Calculated properties

Crystal & Space group & System & Functional & Remark & Result & measured \\
\hline
rock-salt CrN & - & - & SCAN & not the ground state & electronic density of states near the Fermi level (within about 0.2 eV) 0.185 states/eV per atom; mean magnitude of the group velocity on the Fermi surface 2.905 10⁵ m/s; spin polarization near E$_{F}$ 61.77 %; maximum site-projected spin moment 2.810 μB & ordered moment 2.4 μB (for Cr, in the orthorhombic phase below the Néel point, by neutron diffraction) \\
CaSbO$_{3}$ & Pm$\bar{3}$m & lattice parameters set to SrSbO$_{3}$ values & DFT-PBE & - & electronic density of states near the Fermi level (within about 0.2 eV) 0.144 states/eV per atom & - \\
ordered Ta$_{0.5}$Nb$_{0.5}$O$_{2}$ & Cmmm & under 5 GPa & DFT-r2SCAN & - & electronic density of states near the Fermi level (within about 0.2 eV) 0.440 states/eV per atom & - \\
Zr$_{2}$Ir & I4/mcm & +1% biaxial (001) strain at constant perpendicular cell length & DFT (LDA) & - & electronic density of states near the Fermi level (within about 0.2 eV) 1.121 states/eV per atom; strain-induced change in total energy 4.572 meV/atom; average in-plane stress (σ$_{xx}$ + σ$_{yy}$)/2 (tensile > 0) 3.732 GPa & - \\
In$_{2}$AlSb$_{3}$ & P$\bar{3}$m1 & - & DFT-PBEsol & - & electronic density of states near the Fermi level (within about 0.2 eV) 0.577 states/eV per atom; isotropic shear modulus μ (Hill approximation) 12.39 GPa; E$_{Hill}$ 34.74 GPa; C$_{11}$ 76.90 GPa; C$_{12}$ 47.07 GPa; C$_{13}$ 54.50 GPa & - \\
WMoIrPt & Pmm2 & under uniaxial strain of +2% in the [001] direction, other dimensions fixed & LDA (VWN) & - & electronic density of states near the Fermi level (within about 0.2 eV) 0.527 states/eV per atom; mean magnitude of the group velocity on the Fermi surface 5.230 10⁵ m/s & - \\
rock-salt LaTe & Fm$\bar{3}$m & -1.5% biaxial strain parallel to (110) & WC & - & electronic density of states near the Fermi level (within about 0.2 eV) 0.646 states/eV per atom; mean magnitude of the group velocity on the Fermi surface 6.898 10⁵ m/s; strain-induced change in total energy 4.344 meV/atom; average in-plane stress (σ$_{xx}$ + σ$_{yy}$)/2 (tensile > 0) -1.575 GPa & - \\
CaCu5-type GdCo$_{5}$ & - & - & WC & - & electronic density of states near the Fermi level (within about 0.2 eV) 1.671 states/eV per atom; spin polarization near E$_{F}$ -77.44 %; maximum site-projected spin moment 6.772 μB & - \\
CuZnBiS$_{4}$ & I$\bar{4}$ & under 0.5 GPa & DFT-r2SCAN & doubtful & electronic density of states near the Fermi level (within about 0.2 eV) 0.225 states/eV per atom & - \\
HfCr$_{2}$N$_{3}$ & I4/mmm & - & DFT-r2SCAN & - & electronic density of states near the Fermi level (within about 0.2 eV) 0.226 states/eV per atom; spin polarization near E$_{F}$ 15.77 %; maximum site-projected spin moment 2.869 μB & - \\
CdZn9 & Amm2 & +1.5% biaxial strain in the (001) plane, other dimensions held & DFT-PBEsol & doubtful: the k-mesh, or the interpolation on it, may be too coarse & electronic density of states near the Fermi level (within about 0.2 eV) 0.264 states/eV per atom & - \\
CoFe2Ni & P4/mmm & - & DFT-PBE & - & electronic density of states near the Fermi level (within about 0.2 eV) 0.992 states/eV per atom; spin polarization near E$_{F}$ -66.75 %; maximum site-projected spin moment 2.606 μB & - \\
IrPtNi2Si4 & Pm & - & RPBE & - & electronic density of states near the Fermi level (within about 0.2 eV) 0.282 states/eV per atom & - \\
Mn$_{2}$NBr & P3m1 & lattice parameters set to Co$_{2}$NBr values & AM05 & - & electronic density of states near the Fermi level (within about 0.2 eV) 0.747 states/eV per atom; spin polarization near E$_{F}$ 67.80 %; maximum site-projected spin moment 2.817 μB & - \\
MnFeCoGa & F$\bar{4}$3m & - & DFT-r2SCAN & - & electronic density of states near the Fermi level (within about 0.2 eV) 1.016 states/eV per atom; mean magnitude of the group velocity on the Fermi surface 2.316 10⁵ m/s; spin polarization near E$_{F}$ -37.70 %; maximum site-projected spin moment 2.691 μB & - \\
SrFe$_{2}$PbO$_{6}$ & P4/mmm & - & DFT (LDA) & - & electronic density of states near the Fermi level (within about 0.2 eV) 0.330 states/eV per atom; spin polarization near E$_{F}$ -11.26 %; maximum site-projected spin moment 2.553 μB & - \\